DFT results

## KTiS2 [R-3m]
PBEsol results
remark: doubtful
atomic volume: 20 Å³/atom

## iron nickel hydride (FeNiH4) [Cmmm]
PBE results
density: 4.979 g/cm3
mean nearest-neighbour distance: 1.663 Å
unit-cell parameter a: 5.529 Å
b lattice parameter: 5.570 Å
c: 2.568 Å
mean distance between the hydrogen site and the 3 closest atoms: 1.683 Å

## Hf3CN2 [C2/m], C2/m ordered phase, 44% dissimilar pairs
r2SCAN results
unit-cell parameter a: 10.69 Å
b lattice parameter: 3.222 Å
c: 9.106 Å
density: 13.48 g/cm3
mean nearest-neighbour distance: 2.253 Å
∠(a, c) of the conventional cell: 115.3 °

## Ti2WC3 [I4/mmm]
PBE results
atomic volume: 10 Å³/atom

## indium telluride (InTe) [C2/m], +1.5% isotropic strain within the (001) plane
r2SCAN+D3(BJ) results
calculated Eg^dir: 0.451 eV
observed: unstrained InTe (I4/mcm): band gap = 0.22 eV (polycrystal, optical absorption)

## titanium chromium nitride (TiCrN2) [Pmm2], at the lattice parameters of TiWN2
SevenNet-l3i5 (machine-learned potential) results
softest optical mode frequency at q = 0 (negative if unstable): -226.8 cm-1

## ferroelectric orthorhombic ZrO2, -1% isotropic strain within the (100) plane
PBEsol results
atomic volume: 11 Å³/atom
observed: unstrained ZrO2 (Pca21): volume = 11.28 Å³/atom (diffraction)

## yttrium titanium oxide (YTiO3) [Pm-3m], at the lattice parameters of YAlO3
PBE results
mean nearest-neighbour distance: 2.010 Å
mean distance between the titanium site and the 6 closest atoms: 1.856 Å